r²SCAN0 run on trigonal MoSeS [P-3m1, no. 164] finished: calculated widest gap near the Fermi level = 1.763 eV, calculated gap between filled and empty levels = 1.763 eV; vs expt.: MoSeS (P3m1): optical gap = 1.78 eV (film, 1 layer, 0 K, photoluminescence of the neutral exciton)
r²SCAN run on trigonal CdZnTe2 (cadmium zinc telluride) [P3m1, no. 156] finished: calculated widest gap near the Fermi level = 1.227 eV, calculated gap between filled and empty levels = 1.227 eV
GFN1-xTB (tight binding) run on trigonal SiC [P3m1, no. 156], Sb_Si (site 2 of 5), 1 in 20 finished: calculated widest gap near the Fermi level = 1.756 eV, calculated gap between filled and empty levels = 0.000 eV; vs expt.: undoped SiC (α, P63mc): band gap = 3.03 eV (0 K, indirect)
PBE+D3(BJ) run on monoclinic Mg2ZnO3 (magnesium zinc oxide) [C2/m, no. 12], V_O^{×} (next to 6 Mg), under -1% of biaxial strain in the (11-20) plane ({110} on the underlying cubic axes), 24-atom cell finished: calculated widest gap near the Fermi level = 1.232 eV, calculated gap between filled and empty levels = 1.232 eV